r²SCAN+rVV10 run on Co3Ti2O8 (Imm2) finished: atomic volume = 10.4 Å³ per atom
r²SCAN+U run on TaFeCa₂O₆ (R3, rhombohedral) finished: net magnetization = 0.00 μB per atom
DFT (r2SCAN) run on Na2Fe5O8 (P1) finished: formation energy per atom = -1.64 eV/atom
r²SCAN+U run on Fe3Cr3O8 (C2/m) finished: formation energy per atom = -2.03 eV/atom
DFT (r2SCAN) run on AuBF4 (Ccc2) finished: net magnetization = 0.00 μB per atom
r²SCAN+rVV10 run on PtNaKS₂ (Cmc2₁, orthorhombic) finished: atomic volume = 21.9 Å³ per atom
hybrid DFT (HSE06) run on LuCsCl₄ (P2/c, monoclinic) finished: theoretical E_gap = 6.56 eV
r²SCAN+U run on Mn₂NaKO₄ (Pm, monoclinic) finished: theoretical smallest direct band-gap energy E_g,dir = 2.16 eV
DFT (r2SCAN) run on ThBaAt₆ (R3, rhombohedral) finished: net magnetization = 0.00 μB per atom
DFT (r2SCAN) run on NbBF₈ (P-42₁m, tetragonal) finished: formation energy per atom = -3.15 eV/atom
r²SCAN+U run on CrMnGeO₆ (Pnc2, orthorhombic) finished: modulus of rigidity (G) = 143 GPa, Young's modulus E = 360 GPa
DFT (r2SCAN) run on NiFeMnH₃ (Cmmm, orthorhombic) finished: ρ = 6.81 g/cm^3, formation energy with respect to competing phases = 101 meV atom⁻¹, cohesive energy = 3.27 eV/atom, electronic DOS g(E_F) = 0.31 per eV per atom
hybrid DFT (HSE06) run on ordered K₀.₅Na₀.₅O (P6₃/mmc, hexagonal) finished: theoretical smallest direct band-gap energy E_g,dir = 3.57 eV, ρ = 2.52 g/cm^3
DFT (r2SCAN) run on Ge (P-3m1, trigonal) finished: atomic volume = 23.0 Å³ per atom; vs experiment: Ge (Fd-3m): volume 22.63 Å³/atom (diffraction)
r²SCAN+U run on CrVF5 (C2/c) finished: current spin polarization P (maximized over direction) = 0.0 %, maximum altermagnetic spin splitting = 0.00 eV, average AM spin splitting = 0.000 eV, energy gain of the most stable altermagnetic configuration over the lowest non-altermagnetic one = -6.6 meV per magnetic atom
DFT (r2SCAN) run on CaCu5-type Cu₅La (P6/mmm, hexagonal) finished: bulk modulus B = 108 GPa
DFT (r2SCAN) run on VBaS₃ (Cc, monoclinic) finished: formation energy per atom = -1.67 eV/atom
r²SCAN+U+rVV10 run on CrInF₅ (C2/c, monoclinic) finished: atomic volume = 14.3 Å³ per atom
r²SCANh run on LiMo₂O₉As (Pmmn, orthorhombic) finished: atomic volume = 14.1 Å³ per atom; vs experiment: volume 14.20 Å³/atom (298 K, diffraction)
r²SCAN+D4 run on (C₂H₄O)(Br₂) (P-1, triclinic) finished: atomic volume = 15.0 Å³ per atom
DFT-PBE run on URb₂O₄ (I4/mmm, tetragonal) finished: ρ = 5.74 g/cm^3, formation energy with respect to competing phases = -88 meV atom⁻¹, cohesive energy = 5.53 eV/atom
DFT (r2SCAN) run on LuTiTaB6 (P-6m2) finished: bulk modulus B = 251 GPa
r²SCAN+U run on PdNiAc₂O₆ (R-3, rhombohedral) finished: formation energy per atom = -2.42 eV/atom
DFT-PBE run on NaCs₂Sb (Cmcm, orthorhombic) finished: net magnetization = 0.00 μB per atom